First-principles data

Compound, Symmetry, System, observed, Theory, Remark, Result
Ca₂MnSbO₆, P2₁/m, "zinc dopant on a manganese site, substituted fraction x = 1/4", -, r2SCAN, not the ground state, total magnetic moment per cell 11 μB; maximum local spin moment 3.394 μB
Ca₂MgGa₃Al₄, P4̄m2, -, -, r2SCAN, -, electronic density of states near the Fermi level (within about 0.4 eV) 0.248 states/eV per atom
cubic tricobalt tetroxide, -, -, "ordered moment = 3.02 μB (normal spinel, for Co)", r2SCAN, "doubtful: the moment doesn't fit the electron count, so bands are partly filled on this k-mesh", maximum local spin moment 2.694 μB
ordered Si₀.₂₅Ge₀.₇₅S, Cm, -, -, LDA, -, calculated band gap 0.0 eV
YSc₂InN₄, Pmmm, "gallium dopant on an indium site, substituted fraction x = 1/4", -, PET-OMat-S+D3(BJ) (machine-learned potential), -, substitution energy -0.4 eV
VFeMnGeN, Fmmm, -, -, HSE06, "doubtful: the run may have ended in a false, metastable or unconverged electronic or spin state", maximum local spin moment 3.658 μB
ordered Cd₀.₄Hg₀.₆Se₀.₄Te₀.₅S₀.₁, Pm, -, -, PET-OMat-S (machine-learned potential), -, Hill-averaged shear modulus GH 13.83 GPa; aggregate Young's modulus Y (VRH) 36.93 GPa; highest Γ-point phonon frequency of the simulation cell 234.7 cm⁻¹; excess enthalpy over a mechanical mixture of R3m Cd₂Hg₃Se₂Te₃ and R3m Cd₂Hg₃Se₂S₃ -5.832 meV per atom; Voigt-Reuss-Hill Poisson ratio ν_VRH 0.335; polycrystalline longitudinal sound velocity 2.900 km/s
HfGa3, Fmmm, -, -, r2SCAN, -, lattice parameter a 5.441 Å; cell parameter along the b axis 5.459 Å; unit-cell edge length c 9.018 Å; ρ_calc 9.614 g/cm^3; mean NN distance 2.720 Å; mean nearest-neighbour (NN) distance of gallium for a coordination number of 12 2.885 Å
Sc₅SbSe₅(100) surface, C2/m, 17.3 Å slab, -, LDA, -, work function Φ 4.0 eV
Ti₆CSb₂(101) surface, Fm3̄m, 19.1 Å slab, -, HISS, -, calculated band gap 0.0 eV
Cd4Se3Te, P-4m2, "neutral Te vacancy, 32-atom cell, from the pure elements", -, PBEsol, -, defect formation energy 2.5 eV
ordered Ta₁.₅Nb₁.₅GaN, Cm, -, -, HSE06, -, calculated band gap 0.0 eV
In₂Ga₄Te₅Se, -, "iodine dopant on a tellurium site (site 3 of 5) in a sheet, substituted fraction x = 1/15", -, HSE06, -, calculated widest gap in the density of states around EF 1.883 eV; calculated HOMO-LUMO energy gap ΔEHL 0.000 eV
Sr₂AgGa, P4/mmm, -, -, PBEsol, -, bulk elastic modulus 33 GPa
Au₂InBSe₄, I4̄, -, -, SCAN+rVV10, -, electronic density of states near the Fermi level (within about 0.4 eV) 0.164 states/eV per atom
Au₂In₂SnSb, P4̄m2, "lead dopant on an antimony site, substituted fraction x = 1/4", -, r2SCAN, -, substitution energy -0.2 eV